r²SCAN+U predicts that VCoLiO$_{4}$ (space group Imma) (element: Li) has an average binding energy of the Li atoms of 4.36 eV/atom, an average voltage for complete lithium deintercalation of 4.36 V, an energy above competing phases after complete Li removal of 80 meV/atom, an average voltage for full Li extraction of 4.36 V and an E$_{hull}$ after complete Li extraction of 80 meV/atom.
r²SCAN+rVV10 predicts that PdAcSb (space group F$\bar{4}$3m) has a bulk modulus B$_{0}$ of 78 GPa.
hybrid DFT (HSE06) predicts that LaSiI (space group P$\bar{3}$m1) has a theoretical band gap of 0.00 eV.
DFT (r2SCAN) gives FeCu$_{3}$K$_{3}$F$_{12}$ (space group R$\bar{3}$) a spin polarisation of the current along its most favourable direction of 0.0 %, a maximum altermagnetic spin splitting of 0.00 eV, an avg. altermagnetic splitting ΔE$_{avg}$ of 0.000 eV and an E(lowest non-altermagnetic order) − E(lowest altermagnetic order) of -9.3 meV per magnetic atom.
r²SCAN+rVV10 gives BaAg$_{2}$KTe$_{4}$ (space group I4mm) a crystallographic density D$_{x}$ of 6.11 g/cm³, an E$_{hull}$ (compound itself excluded from the hull) of -20 meV/atom, a cohesive energy E$_{c}$ of 3.30 eV/atom and a Fermi-level density of states of 0.24 per eV per atom.
r²SCAN+rVV10 predicts that YbRbSe$_{2}$ (space group R$\bar{3}$m) has a G of 22 GPa and a Young's modulus of 55 GPa.
hybrid DFT (HSE06) gives SnCsI$_{2}$Br (space group Pnma) a theoretical minimum vertical gap between the valence and conduction bands of 1.06 eV. Experimentally, SnCsI2Br (alloy, Pm-3m) has a band gap of 1.41 eV (film, 295 K, diffuse reflectance).
hybrid DFT (HSE06) gives KSc2InSe4 (space group P63/mmc) a theoretical band gap of 1.47 eV.
DFT (r2SCAN) gives Cs$_{4}$P$_{2}$O$_{7}$ (space group C2/m) a volume per atom of 20.3 Å³/atom.
PBEsol+U+V (U and V by linear response) gives PdNiRb$_{2}$F$_{6}$ (space group P4/mmm) (element: Pd) a largest atomic magnetic moment from PBEsol+U+V of 1.72 μB.
DFT (r2SCAN) predicts that NiFeZr$_{2}$Si$_{2}$ (space group P$\bar{6}$2m) has a magnetic moment of 0.00 Bohr magnetons per atom.
r²SCAN+U gives Sr3Cr4O7 (space group I4/mmm) an enthalpy of formation of -2.24 eV/atom.
r²SCAN+rVV10 gives WTaTe (space group P4/nmm) an enthalpy of formation of -0.06 eV/atom.
DFT (r2SCAN) gives MoGaSb (space group P4/nmm) an enthalpy of formation of -0.15 eV/atom.
DFT (r2SCAN) predicts that SiO2 (space group F-43m) has a crystallographic density D$_{x}$ of 1.39 g/cm³ and a cohesive energy E$_{c}$ of 6.34 eV/atom. In experiments on SiO2 (cristobalite), the cohesive energy is 1845 kJ/mol, or 6.3739 eV per atom. In experiments on SiO2 (γ-tridymite (orthorhombic)), the density is 2.26 g/cm³ (293 K).
DFT (r2SCAN) predicts that Pd2Ga (space group I4/mmm) has a crystallographic density D$_{x}$ of 10.76 g/cm³, an E$_{hull}$ (compound itself excluded from the hull) of 70 meV/atom, a cohesive energy E$_{c}$ of 4.25 eV/atom and a Fermi-level density of states of 0.37 per eV per atom.
DFT (r2SCAN) gives Cd$_{2}$PdLa (space group Cmcm) a magnetic moment of 0.00 Bohr magnetons per atom.
r²SCAN+U predicts that VCo$_{11}$O$_{16}$ (space group R$\bar{3}$m) has a magnetic moment of 0.00 Bohr magnetons per atom.
DFT (r2SCAN) gives ilmenite-type SnCaO$_{3}$ a minimum direct band gap in r2SCAN (starting point of the model) of 4.18 eV.
DFT (PBE) predicts that WCsCl$_{6}$ (space group C2/c) has a largest atomic magnetic moment of 0.58 μB, a saturation magnetic polarisation J$_{s}$ of 0.04 T, an abs((N_↑ − N_↓)/(N_↑ + N_↓)) at E$_{F}$ of 100 % and a magnetic energy difference ΔE = E$_{other}$ − E$_{FM}$ (lowest-energy other order) of 5 meV per magnetic atom.
r²SCAN+U predicts that V$_{2}$MgO$_{4}$ (space group Imma) has a volume per atom of 10.6 Å³/atom. Experiment gives V2MgO4 (Fd-3m) a volume of 10.66 Å³/atom (diffraction).
r²SCAN+rVV10 predicts that WRb$_{2}$NCl$_{5}$ (space group I4/mmm) has a theoretical band gap of 1.16 eV.
DFT (r2SCAN) gives LuNiO3 (space group Pnma) a crystallographic density D$_{x}$ of 9.17 g/cm³, an E$_{hull}$ (compound itself excluded from the hull) of -26 meV/atom and a cohesive energy E$_{c}$ of 6.00 eV/atom.
hybrid DFT (HSE06) gives Li$_{2}$BeH$_{7}$N$_{3}$ (space group P1) a magnetic moment of 0.00 Bohr magnetons per atom.